[r2SCAN] Li4WO4 (I4/mmm): computed band gap = 0.94 eV
[PBEsol] hexagonal MgS (P63mc), +3% equibiaxial strain in (0001), other strain components zero: computed band gap = 2.93 eV
[HSE06@PBE] Sn3S4Se2, 2D sheet, strained +1.5% along both in-plane axes: computed band gap = 1.83 eV
[LDA] 24R-SiC (R3m), +3.6% [0001]/[1-100] shear strain: computed band gap = 1.39 eV [experimental value: unstrained SiC (24R, R3m): band gap = 2.73 eV (indirect, exciton energy gap (exciton binding energy not added), low temperature, optical absorption and luminescence)]
[B3LYP] rhombohedral Mg2Zn3S3Se2 (R3m): computed band gap = 3.39 eV
[PBE] trigonal PdPtAsI (P3m1): computed band gap = 0.00 eV
[LDA] RbMnTe2 (I-4m2), +3% biaxial strain in the (001) plane, other dimensions held: computed band gap = 0.00 eV
[PBE] alpha-CsSnBr3, uniaxial [110] strain of +1%: computed band gap = 0.67 eV
[PBEsol] LiFe6Ge3Si (R3m), -1.2% uniaxial strain along [0001]: computed band gap = 0.00 eV
[rVV10] orthorhombic CuZnO2 (Pmma): computed band gap = 0.00 eV
[r2SCAN] hexagonal Ni6BC2 (P-62m): computed band gap = 0.00 eV
[HSE06] YScGaN3 (P3m1): computed band gap = 1.83 eV
[PBE+D3] orthorhombic Sr6SnGeO2 (Imm2): computed band gap = 0.00 eV
[r2SCAN] orthorhombic KAuCl2 (Amm2): computed band gap = 0.18 eV
[HSE06@PBE] beta-Ga2O3 (C2/m), -1.2% biaxial strain in the (001) plane (remark: doubtful: the step to a band edge, which was taken from another method's bands, may not hold here): computed band gap = 4.13 eV [experimental value: unstrained Ga2O3 (C2/m): band gap = 4.9 eV (direct)]
[PBEsol] orthorhombic LaLuNi2O6 (Imm2), ferromagnetic (110) planes stacked antiferromagnetically: computed band gap = 0.00 eV
[PBEsol] monoclinic In2GaPAs2 (Cm), uniaxial ε_[001] = +1%, ε⊥ = 0: computed band gap = 0.00 eV
[PBE+D3(BJ)] rhombohedral Bi2TeO6 (R-3): computed band gap = 2.76 eV
[HSE03] monoclinic ordered Ge0.25Si0.75O2 (P2/m), +2% equibiaxial strain in (010), other strain components zero: computed band gap = 5.16 eV
[LDA] orthorhombic CsCdClI2 (Pmmm), biaxially strained by +0.5% in the (010) plane: computed band gap = 1.44 eV
[LDA] orthorhombic MgZn2O3 (Cmc21), uniaxial [010] strain of -0.8%: computed band gap = 1.32 eV [experimental value: MgZn2O3 (alloy, P63mc): band gap = 3.99 eV (film, optical transmission)]
[HSE06@PBE] trigonal ordered SnS1.75Se0.25 (P3m1), +2.4% equibiaxial strain in (0001), other strain components zero: computed band gap = 1.60 eV
[r2SCAN] β-Si3N4 (P63/m): computed band gap = 4.94 eV [experimental value: Si3N4 (Fd-3m): band gap = 5.05 eV]
[PBEsol] BaSrO2 (R-3m): computed band gap = 0.00 eV
[HSE06@PBE] AlBiO4 (P3121): computed band gap = 2.79 eV
[LDA] tetragonal ZrGeO4 (I-4m2), biaxially strained by +3% in the (110) plane: computed band gap = 2.95 eV
[PBE] monoclinic Ta3VO10 (Pm): computed band gap = 0.71 eV
[LDA] orthorhombic ordered Hf0.75Zr0.25O2 (Amm2), biaxially strained by +1.5% in the (001) plane: computed band gap = 4.04 eV
[GFN1-xTB (tight binding)] PbSi4C5 (R3m), +1.2% biaxial strain in the (0001) plane: computed band gap = 1.51 eV
[HSE06@PBE] orthorhombic ordered W0.5Mo0.5Te2 (Pmmn), uniaxial [001] strain of -0.75%: computed band gap = 1.16 eV
[LDA] TiZrS4 (P-3m1), -1.2% biaxial strain in the (0001) plane (remark: doubtful: the gap is so narrow that the bands may be crossed or inverted): computed band gap = 0.12 eV
[mBJ] α-quartz GeO2: computed band gap = 5.71 eV [experimental value: band gap = 6.6 eV (hexagonal, quartz type)]